DFT results

compound  symmetry  theory  volume [Å³/atom]  experiment
AgPdLaCa  No. 6  r2SCAN+SOC  26.1  -
InLa8Mg2  No. 12  DFT-PBEsol  32.1  -
YLiPo2  No. 166  DFT-r2SCAN  31.2  -
GaTeSiAs  P3m1  rev-vdW-DF2  26.4  -
ZnCu2GeTeSe3  No. 1  PET-MAD-S 1.6 (machine-learned potential)  23.1  -
RbClF6  R-3  PET-MAD-S 1.6 (machine-learned potential)  15.1  -
Zn2Ni5As  No. 139  r2SCAN+rVV10  11.3  -
VCu3S2Te2  No. 35  DFT-r2SCAN  22.5  -
AlAg3  No. 15  EAM (force field)  16.8  -
Zr4Pd4SnGeSi2  Pm  DFT-HSE06  19.3  -
Zr2AuC  Cmcm  DFT-r2SCAN  16.7  -
In3Rh  No. 62  optPBE-vdW  21.7  -
InSrBa2  No. 82  DFT-PBEsol  45.5  -
Ni4Pt2Co2SiGe3  No. 107  DFT-PBEsol  12.4  -
NiHfGe  No. 186  DFT-PBEsol  15.2  -
Sc5RbTe8  No. 12  DFT-r2SCAN  32.2  -
Cu2NiSr  No. 166  r2SCAN+rVV10  18.7  -
HfCaO3  No. 148  DFT-PBEsol  13.3  -
Cu3Au-type Pt3V  -  DFT-r2SCAN  14.8  volume = 14.59 Å³/atom (diffraction)
NbSn2Se5S  Cm  rVV10  26.2  -
Hg2Zn2S3Se  No. 6  DFT-r2SCAN  23.3  -
Ti5Te4  I4/m  PET-OMat-S (machine-learned potential)  21.8  volume = 21.65 Å³/atom (diffraction)
ramsdellite TiO2  No. 62  DFT-HSE06  11.4  volume = 11.43 Å³/atom (diffraction)
SnSbSe3  No. 148  rev-vdW-DF2  28.3  -